{"compound": "Tl6SI4", "space_group": "P4/mnc", "measured": "a = 9.176, c = 9.588 Å (293 K, diffraction)", "method": "vdW-DF-cx", "lattice parameter a [Å]": 9.064, "c-axis length [Å]": 9.565}
{"compound": "anhydrous lithium hydroxide (LiOH)", "space_group": "P4/nmm", "measured": "a = 3.549, c = 4.334 Å (tetragonal, single crystal, single-crystal neutron diffraction)", "method": "r²SCAN0", "lattice parameter a [Å]": 3.486, "c-axis length [Å]": 4.306}
{"compound": "hcp elemental ruthenium", "space_group": "P63/mmc", "measured": "a = 2.704, c = 4.281 Å (293 K)", "method": "vdW-DF2", "lattice parameter a [Å]": 2.793, "c-axis length [Å]": 4.400}
{"compound": "chalcopyrite FeAgSe2", "method": "rVV10", "lattice parameter a [Å]": 5.958, "c-axis length [Å]": 11.018}